Calculated properties

| crystal | space group | case | theory | remark | result | experiment |
|---|---|---|---|---|---|---|
| Zn3SSe2 | I-4m2 | - | DFT (LDA) | - | formation enthalpy -0.76 eV per atom | - |
| MgWO4 | P21/c | - | DFT-PBEsol | doubtful: two programs disagree under PBEsol | conduction-band effective mass 2.80 mₑ | - |
| CdZn8 | I4/mmm | - | DFT-PBEsol | - | mean atomic volume 15.0 A^3/atom | - |
| α-Ta2C | P-3m1 | +0.8% biaxial strain parallel to (11-20) | DFT-r2SCAN | - | mean atomic volume 14.0 A^3/atom | unstrained Ta2C (P-3m1): volume = 13.77 Å³/atom (293 K, diffraction) |